First-principles data

At the r2SCAN+D4 level, BiTeCl (No. 186) shows an E_form of -0.71 eV atom⁻¹. In experiments on BiTeCl (P63mc), the formation enthalpy is -165 kJ/mol, or -0.571 eV per atom (give or take 0.023, at 298 K, from vapour pressures). At the r2SCAN+rVV10 level, Li2PtBr5 (No. 2) shows an E_form of -1.00 eV atom⁻¹. According to r2SCAN, LiHfRhSn (No. 216) has an E_form of -0.77 eV atom⁻¹. At the r2SCANh level, Sr2TiO4 (No. 14) shows an E_form of -3.33 eV atom⁻¹. As measured, Sr2TiO4 (I4/mmm) has a formation enthalpy of -2288 kJ/mol (298 K, Kubaschewski's thermochemical tables). According to HSE06, ZrI2Br (No. 38) has an E_form of -1.30 eV atom⁻¹. At the r2SCAN level, Sr4FeRuO8 (P4/mmm) shows an E_form of -2.44 eV atom⁻¹. According to r2SCAN+U, NaMnSi2O6 (No. 15) has an E_form of -2.73 eV atom⁻¹. According to r2SCAN, LuCuS2 (No. 10) has an E_form of -1.55 eV atom⁻¹. At the r2SCAN+rVV10 level, NaBiCu2O4 (No. 123) shows an E_form of -1.09 eV atom⁻¹. At the r2SCAN level, P2BrCl7 (No. 4) shows an E_form of -0.70 eV atom⁻¹. According to r2SCAN+U, MnRuO4 (No. 113) has an E_form of -1.58 eV atom⁻¹. At the r2SCAN level, Mg2SiO4 (No. 70) shows an E_form of -2.98 eV atom⁻¹. As measured, Mg2SiO4 (forsterite, Pnma) has a formation enthalpy of -2176.9 kJ/mol (298 K). At the r2SCAN level, Ho5In3 (I4/m) shows an E_form of -0.51 eV atom⁻¹. At the r2SCAN level, CoCuGa3 (P4mm) shows an E_form of -0.11 eV atom⁻¹. According to r2SCAN, Th2Ir5B4 (No. 69) has an E_form of -0.76 eV atom⁻¹. According to r2SCAN, CuScP2Se6 (No. 163) has an E_form of -0.60 eV atom⁻¹.